Calculated properties

| compound | symmetry | observed | theory | volume [Å³ per atom] |
|---|---|---|---|---|
| tetragonal NaInTe2 | No. 140 | volume 31.53 Å³/atom (diffraction) | PBE | 32 |
| rhombohedral Bi2Se3 | R-3m | volume 28.38 Å³/atom (diffraction) | PBE+D3 | 28 |
| monoclinic Na2Zn3(SeO3)4 | No. 15 | volume 14.16 Å³/atom (293 K, diffraction) | rev-vdW-DF2 | 14 |
| L10 PtHg | - | volume 16.88 Å³/atom (diffraction) | rev-vdW-DF2 | 18 |
| Ag8SnSe6 | Pmn21 | volume 22.80 Å³/atom (diffraction) | rVV10 | 24 |
| orthorhombic Rb(H2SeO3)(HSeO3) | No. 19 | volume 13.74 Å³/atom (diffraction) | rVV10 | 14 |
| orthorhombic Bi2S3 | - | volume 25.11 Å³/atom (diffraction) | HSE06+D3 | 24 |
| Ba4Au3Ge20 | Pm-3n | volume 23.32 Å³/atom (diffraction) | r²SCANh | 23 |